[a Pourbaix diagram (r2SCAN+rVV10, with tabulated energies of ions and oxides)] defect chalcopyrite HgIn2Se4: max. dissolved or volatilized atom fraction (O and H not counted, pH 1, E = −0.7 to 0.7 V) = 86 %, Pilling–Bedworth ratio for the O-containing solids formed at the material's least stable point from −0.7 to 0.7 V at pH 1 = 0.0, highest energy above the Pourbaix hull at pH 1 for potentials from −0.7 to 0.7 V = 0.58 eV per atom
[DFT (r2SCAN)] Ca5Mn2O8 (calcium manganese oxide) (Immm): ρ = 3.65 g/cm3, energy relative to competing phases = 67 meV atom⁻¹, cohesive energy (E_coh) = 5.45 eV per atom
[DFT (PBE)] intermetallic BaYbSn (Pnma): formation enthalpy = -0.6 eV per atom
[DFT (r2SCAN)] Cd1 F2 O1 Pb1 (P3m1): formation enthalpy = -1.9 eV per atom